Computed values

compound; symmetry; case; theory; remark; result; expt.
ordered Ta₀.₅Nb₀.₅P; Imm2; -; PET-MAD-S 1.6 (machine-learned potential); -; lowest optical phonon at the zone centre (negative if imaginary) 148.4 cm⁻¹; -
AgInTe₂; I4̄2d; -; revTPSS; -; theoretical smallest direct gap 0.301 eV; smallest direct gap 1.12 eV (300 K, absorption)
wurtzite ZnO; P63mc; (10-10) surface, 8.4 Å film; PBEsol; -; surface energy 1.0 J/m2; -
Ga4AlP5; R3m; -; LDA; doubtful: it includes the strain energy of another functional's geometry; formation energy -0.4 eV/atom; -
Li₄SrSe₂I₂; P4/mmm; -; PBE; -; "theoretical widest gap near the Fermi level 2.028 eV; theoretical gap between filled and empty levels 2.028 eV"; -
Li₃FeF₆; P3̄1m; -; LDA; -; "lattice constant a 4.751 Å; lattice constant c 4.761 Å"; -
HfGeTi2O8; P3; N substituting for O (next to 1 Hf and 1 Ti), 4.17% N; r2SCAN; -; "lattice constant a 5.933 Å; lattice constant c 9.722 Å; mean distance from the doped site to its 2 nearest neighbours 1.960 Å; change in volume per atom 0.698 %"; -
W; Im3̄m; -; r2SCAN; -; density of states within about 0.4 eV of the Fermi level 0.410 states/eV per atom; -
MgIn₅ (101̄0) surface; P6̄2m; 20.2 Å thick film; AM05; doubtful: it includes the strain energy of another functional's geometry; surface energy 0.4 J/m2; -
Cs2SnBr2I4; Imm2; (110) surface, 6.9 Å film; RPBE; -; theoretical smallest direct gap 0.863 eV; Cs2SnBr2I4 (alloy, Fm-3m): optical gap 1.4 eV (film, UV-vis-NIR absorption edge)
ordered GaAs₀.₂₅P₀.₂₅Sb₀.₅; Pm; substitutional Se impurity at the P site, sublattice concentration 1/4; LDA; doubtful: it includes the strain energy of another functional's geometry; substitution energy 0.3 eV; -
L12 ScAl₃ (111) surface; Pm3̄m; 9.4 Å thick film; PBE; doubtful: it includes the strain energy of another functional's geometry; surface energy 1.3 J/m2; -
Pt3SSe5; P3m1; neutral Se-on-S antisite, 36-atom cell; PBE+D3(BJ); -; density of states within about 0.4 eV of the Fermi level 0.245 states/eV per atom; -
Cu₆Br₂FI₃; P31m; -; LAK; doubtful: it includes the strain energy of another functional's geometry; formation energy -0.5 eV/atom; -
In3PAsSb; Imm2; (100) surface, 8.9 Å film; SCAN; -; ionization energy 4.8 eV; -
hexagonal diamond Si (0001) surface; -; H-terminated 9.5 Å slab; PBE; -; electron affinity 3.7 eV; -
ordered In₀.₈Al₀.₂P₀.₆As₀.₄; Cm; -; PBE0; -; theoretical band gap 2.1 eV; -
Hf2Ti2NbN5; R3m; W substituting for Nb, 1 in 4; r2SCAN; -; substitution energy 2.4 eV; -
HfTiMo2C4; C2/m; (010) surface, 4.7 Å film; PBE; -; work function 4.0 eV; -
GeSiN₂O; Cm; neutral Si-on-Ge antisite defect, 30-site supercell; PBEsol; -; "mean outward shift of the defect site's first shell of neighbours -0.105 Å; largest shift of a host atom 0.188 Å"; -
PdNiAl₃; P3m1; neutral Al-on-Pd antisite defect, 30-site supercell; LDA; -; density of states within about 0.4 eV of the Fermi level 0.220 states/eV per atom; -
příbramite (CuSbSe₂); -; (010) surface plane, 4.0 Å thick film; PBE; -; "mean distance to the nearest neighbour 2.412 Å; distance between the film's outermost nuclei 2.570 Å; shortest distance between two atoms 2.365 Å"; -
ordered PbSe₀.₅Te₀.₅ (110) surface; Pmc2₁; 9.5 Å thick film; PBE; doubtful: it includes the strain energy of another functional's geometry; surface energy 0.1 J/m2; -
pyrite-type RhSe₂ (001) surface; -; 9.1 Å thick film; PBE; -; "mean distance to the nearest neighbour 2.481 Å; distance between the film's outermost nuclei 7.560 Å; shortest distance between two atoms 2.455 Å"; -